Within r2SCAN+rVV10, In2SiTe6 in C2/c is found to have a net magnetic moment μ of 0.00 μB per atom.

Pd16CdSi15 in Cm was studied in DFT-r2SCAN, where its net magnetic moment μ equals 0.00 μB per atom.

Au6InAl2 in C2/c was studied in DFT-r2SCAN, where its net magnetic moment μ equals 0.00 μB per atom.

Mn4Co5Ga in C2/m was studied in DFT-r2SCAN, where its net magnetic moment μ equals 1.61 μB per atom.

Within DFT-r2SCAN, Mn5SiB2 in I4/mcm is found to have a net magnetic moment μ of 1.21 μB per atom. Measurements on it find a saturation moment per atom of 0.7664 μB (polycrystal, 5 K, SQUID magnetometry).

Th3Ru in Pnma was studied in DFT-r2SCAN, where its net magnetic moment μ equals 0.00 μB per atom.

Within DFT-r2SCAN, Tl3LaO6 in Ia-3 is found to have a net magnetic moment μ of 0.00 μB per atom.

Within r2SCAN+U, Ba2VO(PO4)2 in C2/c (remark: the magnetic order is undecided) is found to have a net magnetic moment μ of 0.07 μB per atom.

La4CoGa in C2/c was studied in r2SCAN+rVV10 (remark: the magnetic order is undecided), where its net magnetic moment μ equals 0.08 μB per atom.

Nb3GaC2 in P63/mmc was studied in DFT-r2SCAN, where its net magnetic moment μ equals 0.00 μB per atom.

Within r2SCAN+rVV10, MoPd4 in R-3m is found to have a net magnetic moment μ of 0.00 μB per atom.

CsCu2Sc3Te6 in C2/m was studied in r2SCAN+rVV10, where its net magnetic moment μ equals 0.00 μB per atom.

Within r2SCAN+rVV10, Sb(N3)3 in P-1 is found to have a net magnetic moment μ of 0.00 μB per atom.

Within r2SCAN+rVV10, Gd3YO6 in Ia-3 is found to have a net magnetic moment μ of 0.00 μB per atom.

Within r2SCAN+rVV10, Ba2PtGa in R3m (remark: the magnetic order is undecided) is found to have a net magnetic moment μ of 0.19 μB per atom.

Fe7Ni5 in Cmmm was studied in DFT-r2SCAN, where its net magnetic moment μ equals 1.99 μB per atom.